[r²SCAN] GeSn2N4 (space group P2_1/m), +2% strain applied along the [001] axis: volume = 15.4 Å³/atom
[LDA] Li3Cd (space group Fm-3m), -0.75% strain applied along the [111] axis: volume = 16.3 Å³/atom
[LDA] FeS (space group R-3m): volume = 12.8 Å³/atom; vs measured: FeS (P-62c): volume 15.10 Å³/atom (diffraction)
[GGA-PBEsol] wurtzite ZnO (space group P63mc), -3% biaxial strain in the (0001) plane: volume = 11.4 Å³/atom; vs measured: unstrained ZnO (P63mc): volume 11.90 Å³/atom (293 K, diffraction)